Task: estimate the PET-OMAD-S (machine-learned potential) result for ordered Hf₀.₁₂₅Ti₀.₈₇₅N in P2/m, No. 10.
Answer: Hill-averaged shear modulus GH 159.7 GPa and Hill Young's modulus EH 398.6 GPa

Task: estimate the SevenNet-l3i5 (machine-learned potential) result for Pt₂NiSi₆ in Immm, No. 71.
Answer: Hill-averaged shear modulus GH 18.76 GPa and Hill Young's modulus EH 54.12 GPa

Task: estimate the LDA result for zirconium ditelluride (ZrTe₂) in Pa3̄, No. 205.
Answer: Hill-averaged shear modulus GH 20.95 GPa, Hill Young's modulus EH 57.49 GPa, polycrystalline Poisson's ratio ν (Hill average) 0.372, vL (polycrystal) 3.940 km/s, speed of sound (shear waves, polycrystal) 1.780 km/s and Debye temperature from elastic constants 194.5 K

Q: What does SevenNet-0 (machine-learned potential) give for CoPt₂PdSi₄ in Pm, No. 6?
A: The Hill-averaged shear modulus GH is 35.99 GPa, the Hill Young's modulus EH is 100.2 GPa, the polycrystalline Poisson's ratio ν (Hill average) is 0.393, the vL (polycrystal) is 4.598 km/s, the speed of sound (shear waves, polycrystal) is 1.932 km/s and the Debye temperature from elastic constants is 267.5 K.

Task: estimate the PBEsol+D4 result for Se in P3121.
Answer: Hill-averaged shear modulus GH 25.87 GPa, Hill Young's modulus EH 63.44 GPa, C11 52.61 GPa, C12 13.71 GPa and C13 36.66 GPa
When it is measured, the shear modulus is 6.46 GPa (gray), the Young's modulus is 23.4 GPa (trigonal, isotropic value calculated from elastic data), the C11 is 18.7 GPa (hexagonal, single crystal, 300 K), the C12 is 6.6 GPa (single crystal) and the C13 is 20.2 GPa (at room temperature, on a single crystal).

Q: What does PET-OMat-S (machine-learned potential) give for Pt2Co2SiTi3 in Pm?
A: The Hill-averaged shear modulus GH is 46.07 GPa, the Hill Young's modulus EH is 127.2 GPa, the polycrystalline Poisson's ratio ν (Hill average) is 0.380, the vL (polycrystal) is 4.912 km/s, the speed of sound (shear waves, polycrystal) is 2.160 km/s and the Debye temperature from elastic constants is 299.2 K.

Q: What does MACE-MPA-0 (machine-learned potential) give for zinc-blende scandium nitride in F4̄3m, No. 216?
A: The Hill-averaged shear modulus GH is 40.68 GPa, the Hill Young's modulus EH is 111.4 GPa, the C11 is 174.6 GPa, the C12 is 125.4 GPa and the C44 is 57.00 GPa.

Task: estimate the MACE-MPA-0 (machine-learned potential) result for half-Heusler ScAuSn in F-43m.
Answer: Hill-averaged shear modulus GH 34.67 GPa, Hill Young's modulus EH 91.22 GPa, C11 121.3 GPa, C12 62.84 GPa, C44 38.85 GPa and polycrystalline Poisson's ratio ν (Hill average) 0.315

Task: estimate the GFN1-xTB (tight binding) result for CSi₅ in P3m1, No. 156.
Answer: Hill-averaged shear modulus GH 44.06 GPa, Hill Young's modulus EH 114.0 GPa, C11 136.8 GPa, C12 69.92 GPa, C13 51.48 GPa and C33 215.4 GPa

Task: estimate the SevenNet-0 (machine-learned potential) result for NbMoCo₆ in P6̄m2, No. 187.
Answer: Hill-averaged shear modulus GH 52.18 GPa, Hill Young's modulus EH 145.8 GPa, C11 316.9 GPa, C12 235.9 GPa, C13 176.1 GPa and C33 315.7 GPa

Q: What does PET-MAD-S 1.6 (machine-learned potential) give for SrTaNO₂ in C2/m, No. 12?
A: The Hill-averaged shear modulus GH is 104.8 GPa, the Hill Young's modulus EH is 259.3 GPa, the polycrystalline Poisson's ratio ν (Hill average) is 0.237, the vL (polycrystal) is 6.193 km/s, the speed of sound (shear waves, polycrystal) is 3.637 km/s and the Debye temperature from elastic constants is 508.1 K.

Q: What does PET-MAD-S 1.6 (machine-learned potential) give for GaAlNSb in P3m1, No. 156 (remark: doubtful: the cell is unstable against strain in DFT)?
A: The Hill-averaged shear modulus GH is 21.65 GPa, the Hill Young's modulus EH is 58.55 GPa, the C11 is 158.6 GPa, the C12 is 75.84 GPa, the C13 is 6.17 GPa and the C33 is 124.0 GPa.

Q: What does r2SCAN+D4 give for alpha-magnesium chloride?
A: The Hill-averaged shear modulus GH is 13.14 GPa, the Hill Young's modulus EH is 32.88 GPa, the C11 is 76.90 GPa, the C12 is 19.10 GPa and the C13 is 6.56 GPa.

Task: estimate the PET-OMAD-S+D3(BJ) (machine-learned potential) result for ordered Sc₀.₅Ga₀.₂₅Al₀.₂₅N in P3m1, No. 156.
Answer: Hill-averaged shear modulus GH 58.92 GPa, Hill Young's modulus EH 157.9 GPa, C11 258.9 GPa, C12 123.2 GPa, C13 129.2 GPa and C33 205.5 GPa

Task: estimate the LDA result for GeSi3 in Cmcm.
Answer: Hill-averaged shear modulus GH 64.15 GPa, Hill Young's modulus EH 155.9 GPa, polycrystalline Poisson's ratio ν (Hill average) 0.215, Vickers hardness predicted by an empirical model 9.687 GPa and vL (polycrystal) 7.380 km/s

Task: estimate the MACE-MPA-0 (machine-learned potential) result for BaSnHf2O6 in P4/mmm.
Answer: Hill-averaged shear modulus GH 77.31 GPa, Hill Young's modulus EH 201.0 GPa, C11 305.7 GPa, C12 99.69 GPa, C13 95.30 GPa and C33 314.6 GPa

Q: What does PET-OMat-S (machine-learned potential) give for MoNb₇N₈ in P2/m, No. 10?
A: The Hill-averaged shear modulus GH is 85.50 GPa and the Hill Young's modulus EH is 232.8 GPa.

Q: What does PET-OMAD-S (machine-learned potential) give for Pb2Si3C5 in R3m?
A: The Hill-averaged shear modulus GH is 86.57 GPa, the Hill Young's modulus EH is 219.2 GPa, the C11 is 289.2 GPa, the C12 is 90.70 GPa, the C13 is 74.96 GPa and the C33 is 347.4 GPa.

Task: estimate the SevenNet-0 (machine-learned potential) result for Ni₂MnIn in P4₂/mmc, No. 131.
Answer: Hill-averaged shear modulus GH 26.30 GPa, Hill Young's modulus EH 73.92 GPa, highest Γ-point phonon frequency of the simulation cell 236.3 cm^-1, E − E(Fm3̄m ordering) 60.50 meV atom⁻¹, polycrystalline Poisson's ratio ν (Hill average) 0.405 and vL (polycrystal) 4.412 km/s

Q: What does GFN1-xTB (tight binding) give for wurtzite indium nitride in P6₃mc, No. 186?
A: The Hill-averaged shear modulus GH is 28.56 GPa, the Hill Young's modulus EH is 76.24 GPa, the C11 is 118.8 GPa, the C12 is 56.96 GPa, the C13 is 52.35 GPa and the C33 is 131.1 GPa.
When it is measured, the C12 is 104 GPa (wurtzite, 300 K). When InN (P63mc) is measured, the C11 is 225 GPa (film, grazing-incidence inelastic x-ray scattering), the C13 is 108 GPa (film, grazing-incidence inelastic x-ray scattering) and the C33 is 265 GPa (film, grazing-incidence inelastic x-ray scattering).

Task: estimate the GFN1-xTB (tight binding) result for fcc tungsten (remark: doubtful: the cell is unstable against strain in DFT).
Answer: Hill-averaged shear modulus GH 23.58 GPa, Hill Young's modulus EH 68.84 GPa, C11 287.3 GPa, C12 285.8 GPa, C44 74.97 GPa and polycrystalline Poisson's ratio ν (Hill average) 0.460
As measured, W (Im-3m) has a shear modulus of 161 GPa (approximate value) and a Poisson's ratio of 0.28 (polycrystal, 295 K). As measured, W (bcc, Im-3m) has a Young's modulus of 407 GPa (298 K).

Q: What does PBEsol give for rhombohedral barium titanate?
A: The Hill-averaged shear modulus GH is 60.39 GPa, the Hill Young's modulus EH is 155.9 GPa, the C11 is 268.2 GPa, the C12 is 79.67 GPa and the C13 is 42.99 GPa.
Experimentally, BaTiO3 (P4mm) has a Young's modulus of 118 GPa (298 K, commercial ceramic). Experimentally, BaTiO3 (tetragonal, P4mm) has a shear modulus of 67 GPa (polycrystal, 293 K, isotropic average from single-crystal data).

Q: What does PBEsol give for GaAl2As3 in P3m1?
A: The Hill-averaged shear modulus GH is 40.56 GPa, the Hill Young's modulus EH is 102.3 GPa, the polycrystalline Poisson's ratio ν (Hill average) is 0.261, the Vickers hardness predicted by an empirical model is 6.125 GPa and the vL (polycrystal) is 5.452 km/s.

Q: What does PET-MAD-S 1.6 (machine-learned potential) give for ordered InSb₀.₂₅As₀.₇₅ in P4̄3m, No. 215?
A: The Hill-averaged shear modulus GH is 22.58 GPa, the Hill Young's modulus EH is 59.12 GPa, the C11 is 70.59 GPa, the C12 is 42.19 GPa, the C44 is 30.80 GPa and the polycrystalline Poisson's ratio ν (Hill average) is 0.309.